r2SCAN+rVV10 run on yttrium aluminum carbide Y₃AlC₃ (space group Pmma, orthorhombic) finished: spin polarisation of the current, negative for the minority spin = 0.0 %, root-mean-square Fermi velocity = 5.18 10⁵ m/s, lowest plasma frequency of any direction = 2.30 eV, resistivity times mean free path = 24.7 10⁻¹⁶ Ω m², resistivity times mean free path, along the best axis = 19.6 10⁻¹⁶ Ω m², resistivity times mean free path, along the worst axis = 46.0 10⁻¹⁶ Ω m²
a learned potential, quasi-harmonic to first order, on a structure that the potential relaxed and DFT didn't run on LaRu₆Pd₂Ga₈ intermetallic (space group I4/mmm, tetragonal) finished: thermal expansion along c at 300 K by a learned potential = 16.5 10⁻⁶/K
rev-vdW-DF2 run on ZrGeTe₄ (space group Cmc2₁, orthorhombic) finished: volume = 29.6 Å³/atom [experiment: volume 29.04 Å³/atom (150 K, diffraction)]
r²SCAN run on Ti₄Mo₃Zn intermetallic (space group P4/mmm, tetragonal) finished: formation energy = -0.10 eV/atom
r2SCAN+rVV10 run on CaSiN₂ (calcium silicon nitride) (space group I-42d, tetragonal) finished: calculated band gap = 4.50 eV [experiment: CaSiN2 (orthorhombic, Pbca): optical gap 4.16 eV (approximate value, diffuse reflection spectrum)]
r²SCAN run on GaTeI (space group Pnnm, orthorhombic) finished: electronic permittivity = 6.68
GGA-PBE run on LiMg2Zr (space group P4/mmm) finished: density = 2.85 g/cm³, energy above competing phases = 50 meV/atom, cohesive energy = 2.69 eV/atom, states at Fermi level = 0.86 per eV per atom
r²SCAN run on Cd₅Si₅Sb₂As₈ (space group I-4, tetragonal) finished: volume = 25.1 Å³/atom